crystal & space group & system & experiment & functional & remark & result \\
\hline
bct Sn & I4/mmm & - & - & r2SCAN+SOC & - & average DOS within approximately ±0.4 eV of the Fermi level 0.523 states/eV per atom \\
GaN3Sc2 & Immm & at 5 GPa & - & PBE & - & softest optical mode frequency at q = 0 (negative if unstable) 111.0 cm^-1; mean high-frequency relative permittivity 9.741; directionally averaged long-wavelength refractive index 3.121 \\
ordered AlTe0.25Se0.25S0.5 & - & freestanding sheet & - & HSE06@PBE & doubtful & ionization energy 5.83 eV \\
ordered Mg0.5Cd0.5Te0.25Se0.75 & R3m & - & - & PBEsol & - & orientationally averaged effective hole mass (harmonic average) 0.376 m₀; VRH shear modulus G 14.35 GPa; Young's modulus (Voigt–Reuss–Hill average) 39.00 GPa; elastic stiffness c11 69.98 GPa; elastic stiffness c12 36.24 GPa \\
Ba2O6SnTi & Pmm2 & -0.75% biaxial strain in the (001) plane & - & PBE & - & E_strained − E_unstrained 1.419 meV per atom; average of the two in-plane principal stresses (tension taken as positive) -2.168 GPa \\
CN3Nb2W2 & Cmmm & - & - & PBEsol & - & E_form -0.53 eV per atom \\
Li7O6Ta & R3 & - & - & PBEsol & - & volume per atom 9.2 A^3/atom \\
N6Sc5Y & P-3m1 & +1.2% biaxial strain in the (0001) plane & - & PBEsol & - & volume per atom 11.9 A^3/atom \\
InB2AlP4 & Amm2 & +1% uniaxial strain along [001] & - & PBEsol & - & volume per atom 16.6 A^3/atom \\
β-tin nitride & - & - & Sn3N4 (γ, spinel, Fd-3m): bulk modulus 149 GPa (equation of state) & PBEsol & - & bulk modulus 114 GPa \\
MoO6Te & P4/mbm & - & - & HSEsol & - & computed electronic band gap 1.26 eV \\
AuAlSSe & Pmn21 & - & - & PBE & doubtful: it includes the strain energy of another functional's geometry & E_form -0.37 eV per atom \\
LaLuAl2O6 & I-42m & - & - & PBE & - & unit cell dimension a 5.306 Å; lattice parameter c 7.578 Å; density 7.221 g/cm3; mean nearest-neighbor separation 2.007 Å; d_min(La–first shell) 2.491 Å; longest La bond length in the first coordination shell 2.895 Å \\
CdZnTe2 & P3m1 & - & - & PBE & doubtful & mean high-frequency relative permittivity 9.122 \\
nickel monosilicide & Pmmn & - & NiSi (Pnma): highest zone-centre phonon 398 cm⁻¹ (film, Raman scattering at room temperature) & PBEsol & without LO-TO splitting & ω_max(Γ) 416 cm^-1 \\
EuSeSrTe & R3m & - & - & PBE & - & E_form -1.86 eV per atom \\